Calculated properties

Crystal	Symmetry	System	Functional	Result	experiment
orthorhombic CsNbB₂O₆	Pmn2₁	(010) surface	r²SCAN	surface energy σ 0.38 J/m2	-
K2MgSe2	Ibam	-	the study of doping limits (r2SCAN+rVV10, against HSE06's band edges)	p-type pinning energy relative to the VBM 0.06 eV; depth of the n-type pinning level below the bottom of the conduction band -0.15 eV	-
orthorhombic W₃Tc	Cmmm	-	r²SCAN	E_f 0.06 eV/atom	-
C54 niobium disilicide	-	-	r²SCAN	modulus of rigidity (G) 130 GPa; elastic modulus (E) 310 GPa	NbSi2 (P6222): shear modulus 153.2 GPa (single crystal, resonant ultrasound spectroscopy), Young's modulus 362.8 GPa